Computed values

Task: estimate the hybrid DFT (HSE06) result for Ti2VAu in P4_2/mmc.
Answer: volume per atom 15.5 A^3/atom

Q: What does hybrid DFT (HSE06) give for YScIn2N4 in I4/mmm (pressure: 16 GPa)?
A: The volume per atom is 11.9 A^3/atom.

Q: What does HISS+SOC give for MoPtZn in P4mm?
A: The volume per atom is 14.6 A^3/atom.

Q: What does DFT-PBEsol give for SrIrGa3 in I4mm?
A: The volume per atom is 20.0 A^3/atom.

Task: estimate the DFT-PBEsol result for CdSnBr6 in R-3.
Answer: volume per atom 29.1 A^3/atom

Q: What does HSE06+D3(BJ) give for HfSnPtSe6 in R3 (-2.4% isotropic strain within the (0001) plane)?
A: The volume per atom is 22.6 A^3/atom.

Task: estimate the hybrid DFT (HSE06) result for CuAu-I-type MnPd.
Answer: volume per atom 15.6 A^3/atom
Experiment gives it a volume of 14.84 Å³/atom (diffraction).

Q: What does PET-MAD-S 1.6 (machine-learned potential) give for Y6WO12 in R-3 (uniaxial [0001] strain of -2.4%)?
A: The volume per atom is 13.4 A^3/atom.
Experiment gives unstrained Y6WO12 (R-3) a volume of 13.48 Å³/atom (diffraction).